Calculated properties

formula & symmetry & functional & mean atomic volume [Å^3/atom] & experiment \\
\hline
orthorhombic selenium & No. 63 & OFR2 & 22.5 & Se (P21/c): volume 28.47 Å³/atom (173 K, diffraction) \\
triclinic SnLiRbBr5Cl & No. 1 & GGA-PBEsol & 33.7 & - \\
ScRu2CoGa4 & R-3m & r²SCAN & 14.1 & - \\
trigonal SnSiTe3 & No. 162 & rVV10 & 32.5 & - \\
Hf3TiZr4O4 & P3m1 & MACE-MPA-0 (machine-learned potential) & 15.4 & - \\
tetragonal Ni3Pt2 & No. 139 & r²SCAN & 12.6 & - \\
ZrPd2Si2 & Cmc21 & PET-OMAD-S (machine-learned potential) & 15.6 & - \\
TbPd2Sn & Fm-3m & PET-OMat-S (machine-learned potential) & 19.7 & volume 19.10 Å³/atom (diffraction) \\
orthorhombic HZO & No. 31 & MACE-MPA-0 (machine-learned potential) & 10.4 & - \\
trigonal Nb2CN & No. 156 & GGA-PBEsol & 11.0 & - \\
monoclinic Sn4Ge4SeSTe6 & No. 8 & r2SCAN+rVV10 & 28.7 & - \\
tetragonal HfBa2S2Se2 & No. 139 & PET-OMat-S (machine-learned potential) & 29.3 & - \\
CrNbF6 & P4/mmm & r²SCAN & 15.9 & CrNbF6 (I4/mmm): volume 16.22 Å³/atom (293 K, diffraction) \\
VP2S6 & R3 & r2SCAN+rVV10 & 21.1 & - \\
orthorhombic Al10Cu2Pt3Ag & No. 38 & GGA-PBEsol & 14.8 & - \\
monoclinic Bi5SbTe8S & No. 8 & MACE-MPA-0+D3(BJ) (machine-learned potential) & 32.6 & - \\